Calculated properties

| crystal | symmetry | system | theory | remark | workfunction [eV] | expt. |
|---|---|---|---|---|---|---|
| Ru-Ir-Ni-Cu compound RuIrNiCu | Pmm2, No. 25 | (110) surface plane, 8.7 Å film | PBEsol | - | 5.23 | - |
| ZrC | - | (001) film, about 9 Å thick, with V for the outermost Zr | PBEsol | - | 4.76 | - |
| PtPdSi2 (platinum palladium silicide) | Pmn21, No. 31 | (100) surface plane, 5.3 Å film | PBEsol | - | 4.77 | - |
| CoNiSi4 (cobalt nickel silicide) | R-3m, No. 166 | (11-20) surface plane, 7.5 Å film | LDA | - | 5.21 | - |
| cubic PdSe2 | - | (100) surface plane, 6.2 Å film | PBE | - | 5.12 | PdSe2 (puckered pentagonal layered, Pbca): work function = 4.88 eV (film, 20 layers, Kelvin probe force microscopy) |
| HfSnSe2Te2 | Pm, No. 6 | nanosheet, 1 layer | rev-vdW-DF2 | doubtful | 5.56 | - |
| ordered Zr0.5Ti0.5Se2 | - | selenium-site antimony (next to 2 Ti and 1 Zr) in a sheet, 1 in 24 | LDA | - | 5.64 | - |
| 1T-RhTe2 | - | (10-10) surface plane, 10.2 Å film | PBE | - | 4.69 | - |